Mg3MnTe4 (P-4m2), +0.75% biaxial strain in the (001) plane | GGA-PBE | average volume per atom: 34 Å3/atom
HfSSe (P3m1), +1.5% uniaxial strain along [1-100] | DFT-LDA | average volume per atom: 22 Å3/atom
Al4N2AsSb (P-42m) | r²SCAN | average volume per atom: 17 Å3/atom
Cu2SiP2Cl2 (Fmm2) | PET-OMat-S (machine-learned potential) | average volume per atom: 23 Å3/atom
Co2Pt3Si10 (I4/mmm), at 3 GPa | r²SCAN | average volume per atom: 14 Å3/atom
CsLi2CuO2 (I4/mmm) | AM05 | average volume per atom: 14 Å3/atom
Co2Mn2O7 (Fdd2) | PBE+U | average volume per atom: 13 Å3/atom
Ni4AgCuSn2 (R-3m), -1.6% biaxial strain in the (0001) plane | PET-OMat-S (machine-learned potential) | average volume per atom: 14 Å3/atom
Pb2GeS2Se (P3m1) | GGA-PBE | average volume per atom: 26 Å3/atom
TiCr6Ge6 (P6/mmm) | GGA-PBE | average volume per atom: 14 Å3/atom
rocksalt cadmium selenide | GGA-PBEsol | average volume per atom: 22 Å3/atom [observed: CdSe (P63mc): volume 28.05 Å³/atom (diffraction)]
Pb3F5I (Cmc21), at 3 GPa | PET-OMat-S (machine-learned potential) | average volume per atom: 19 Å3/atom
Sn3Ge3N8 (Pm), -3% biaxial strain in the (001) plane | PET-OMat-S+D3(BJ) (machine-learned potential) | average volume per atom: 14 Å3/atom
manganese dioxide (MnO2) (Pa-3), spins alternating (001) planes | GGA-PBEsol | average volume per atom: 8 Å3/atom [observed: MnO2 (P42/mnm): volume 9.21 Å³/atom (diffraction)]
CsCu2Br3 (Cmcm), at 2 GPa | GGA-PBEsol | average volume per atom: 25 Å3/atom [observed: CsCu2Br3 (Cmcm) at ambient pressure: volume 29.52 Å³/atom (diffraction)]
gallium(III) nitride (GaN) (P63/mmc) | DFT-LDA | average volume per atom: 15 Å3/atom [observed: GaN (P63mc): volume 11.52 Å³/atom (diffraction)]
Rb2MnHgF6 (Fm-3m) | SevenNet-l3i5 (machine-learned potential) | average volume per atom: 18 Å3/atom
aluminum oxide (Al2O3) (R3m) | GGA-PBEsol | average volume per atom: 9 Å3/atom [observed: Al2O3 (R-3c): volume 8.47 Å³/atom (diffraction)]
La2PtO4 (I4/mmm) | WC | average volume per atom: 15 Å3/atom
YScAlN3 (P3m1) | SevenNet-l3i5 (machine-learned potential) | average volume per atom: 12 Å3/atom
CeOTe (F-43m) | GGA-PBEsol | average volume per atom: 24 Å3/atom
stannic oxide (SnO2) (C2/c) | GGA-PBE | average volume per atom: 17 Å3/atom [observed: SnO2 (P42/mnm): volume 11.92 Å³/atom (diffraction)]
W2MoVS8 (Pmm2), -1% biaxial strain in the (010) plane | GFN1-xTB (tight binding) | average volume per atom: 16 Å3/atom
TaMoN2 (P-6), +3% uniaxial strain along [11-20] | GGA-PBE | average volume per atom: 11 Å3/atom
La8Te (P-62m) | GGA-PBEsol | average volume per atom: 34 Å3/atom
Mg2SnZnO4 (I4mm), at 6 GPa | PET-OMat-S+D3(BJ) (machine-learned potential) | average volume per atom: 11 Å3/atom
Th2BiN2 (I4/mmm), at 2 GPa | r²SCAN | average volume per atom: 23 Å3/atom [observed: Th2BiN2 (I4/mmm) at ambient pressure: volume 22.62 Å³/atom (diffraction)]
Cs4Br3Cl (Im-3m) | GGA-PBEsol | average volume per atom: 37 Å3/atom
Pt3Se4Te2 (C2/m), at 1.5 GPa | PET-MAD-S 1.6 (machine-learned potential) | average volume per atom: 23 Å3/atom
Sc2LuAlO6 (P-6m2), at 3 GPa | GGA-PBEsol | average volume per atom: 12 Å3/atom
Sc2PbHfO6 (R-3), at 3 GPa | r²SCAN+SOC | average volume per atom: 14 Å3/atom
spinel CuCrTiS4 (Imma) | r²SCAN | average volume per atom: 18 Å3/atom